PbCdSTe (Pmm2) by DFT (PBEsol) -> softest optical mode frequency at q = 0 (negative if unstable) -89.57 1/cm
monoclinic SnGe3Si2N8 (Pm), +2.4% biaxial strain in the (001) plane by SevenNet-l3i5 (machine-learned potential) -> strain energy E_s 11.44 meV atom⁻¹, average in-plane stress (tensile positive) 5.911 GPa
rhombohedral IrNiSi4 (iridium nickel silicide) (R-3m), at 2 GPa by rev-vdW-DF2 -> DOS within ~0.2 eV of E_F 0.214 states/eV per atom
cubic CuCo2S4 (copper cobalt sulfide) (Fd-3m), at 2.5 GPa by DFT (PBEsol) -> volume per atom 14.2 Å^3/atom [experimental value: CuCo2S4 (Fd-3m) at ambient pressure: volume = 15.14 Å³/atom (diffraction)]
rhombohedral InGaAl2O6 (indium gallium aluminum oxide) (R3) by SevenNet-l3i5+D3(BJ) (machine-learned potential) -> bulk modulus 204 GPa
monoclinic Ga8P3As5 (P2), -1.5% uniaxial strain along [100] by r2SCAN meta-GGA (remark: doubtful) -> average electron effective mass 0.08 m_e
MoTe2, sheet by r2SCAN meta-GGA -> CBM depth below vacuum 3.93 eV
Sb2SeTe2, two-dimensional (2D) nanosheet, -0.75% uniaxial strain along a shortest lattice vector by r2SCAN meta-GGA (remark: doubtful) -> E_vac − E_VBM 5.07 eV